## TaZr2C3 (P4/nmm, no. 129)
r2SCAN results
volume: 12 Å³/atom

## NiSn2 (I4/mcm)
HSE06 results
volume: 19 Å³/atom

## V5Pd (Cmmm, no. 65), at 1.5 gigapascals
rev-vdW-DF2 results
volume: 13 Å³/atom

## NaPS2 (C2/c)
PBEsol results
volume: 21 Å³/atom

## K2Te (P4/nmm, no. 129)
PET-OMAD-S (machine-learned potential) results
volume: 41 Å³/atom
observed: K2Te (Fm-3m): volume = 46.50 Å³/atom (diffraction)

## K2SnNbO6 (Fm-3m, no. 225)
MACE-MPA-0 (machine-learned potential) results
volume: 14 Å³/atom

## PtTe2 (P-3m1, no. 164)
HSE06 results
volume: 25 Å³/atom
observed: volume = 24.43 Å³/atom (diffraction)

## ReRh3 (P63/mmc, no. 194)
AM05 results
volume: 14 Å³/atom

## LiCo2Ge (Fm-3m, no. 225)
PBEsol results
volume: 11 Å³/atom
observed: volume = 11.41 Å³/atom (diffraction)

## Ga3BP4 (P-4m2), +2.25% biaxial strain in the (001) plane
PBEsol results
volume: 18 Å³/atom

## Pd2NiAl3 (P4/mmm)
optB88-vdW results
volume: 14 Å³/atom

## CuPt-ordered GaAlAs2 (R3m)
LAK results
volume: 24 Å³/atom

## BeCdO2 (I-42d, no. 122)
PBEsol results
volume: 10 Å³/atom

## FeRh2Sn (I4/mmm)
PBEsol results
volume: 15 Å³/atom

## Zr3S4Te2 (P3m1, no. 156)
r2SCAN+rVV10 results
volume: 25 Å³/atom

## Ni2HfAs2 (P-3m1, no. 164)
PBEsol results
volume: 16 Å³/atom